DFT results

In the lab, unstrained TaCo2Al (Fm-3m) shows an ordered moment of 0.75 μB (for Co).
Task: estimate the mBEEF result for L21 TaCo₂Al (-0.75% uniaxial strain along [110]).
Answer: density of states within about 0.2 eV of the Fermi level 0.204 states/eV per atom, mean Fermi velocity 4.947 10⁵ m/s, spin polarisation near the Fermi level 100 %, largest spin moment on one atom 1.146 μB, energy relative to the unstrained cell 0.733 meV/atom and uniaxial stress, positive in tension -2.393 GPa